First-principles data

We ran PBE+D3 on rock-salt CsCl in Fm-3m and found that its heat of formation is -2.18 eV atom⁻¹. Measurements on CsCl (Pm-3m) find a formation enthalpy of -443.1 kJ/mol, or -2.296 eV/atom (298.15 K, evaluated thermochemical data).